[DFT (r2SCAN)] CaPd2Ge2 (No. 139): computed bandgap = 0.00 eV; vs expt.: band gap 0 eV (a metal, no gap)
[MACE-MPA-0 (machine-learned potential)] Pt (No. 225), neutral nitrogen interstitial, vs. pure elements, 27 atoms/cell: formation energy = 2.27 eV
[DFT (PBEsol)] CdSiCTe (No. 156), gallium substitutional on silicon, 1/9 substitution: mean density of states in a window of roughly ±0.4 eV centred on EF = 0.252 states/eV per atom
[r2SCAN+SOC] RuCuAl4 (No. 129), (100) surface, d_slab = 8.3 Å (remark: doubtful: it includes the strain energy of another functional's geometry): surface energy per unit area = 1.35 J/m^2
[DFT (PBEsol)] CoPtSi2 (No. 26): mean density of states in a window of roughly ±0.2 eV centred on EF = 0.226 states/eV per atom
[HSE06@PBE] SnGeSb4Te8 (Cm), sheet, 1 layer: computed Eg^dir = 0.633 eV
[DFT (PBEsol)] α-Zr (No. 194), (0001) surface, d_slab = 15.4 Å: vacuum work function = 4.29 eV; vs expt.: Zr (hcp, P63/mmc): work function 4.1 eV (298.15 K)
[rSCAN] Cu4Zn (No. 87), (110) surface, d_slab = 12.3 Å: mean density of states in a window of roughly ±0.2 eV centred on EF = 0.302 states/eV per atom
[SCAN] Nb2Mo2S3Se2Te3 (No. 6) (remark: doubtful: it includes the strain energy of another functional's geometry): excess enthalpy over a mechanical mixture of Pm Mo4S3Se2Te3 and Pm Nb4S3Se2Te3 = -16.03 meV per atom
[DFT (PBE)] NiCu5 (P2/m), (001) surface, 6.2 Å film: mean density of states in a window of roughly ±0.2 eV centred on EF = 0.527 states/eV per atom
[DFT (PBEsol)] IrPdGe2 (No. 26), (010) surface, d_slab = 12.4 Å: mean density of states in a window of roughly ±0.2 eV centred on EF = 0.226 states/eV per atom
[DFT (PBEsol)] Si3C2Ge (Pmm2), neutral C vacancy (site 2 of 3), 24-atom cell: mean radial displacement of the defect's first coordination shell (positive outward) = -0.161 Å, largest host-atom relaxation distance = 0.327 Å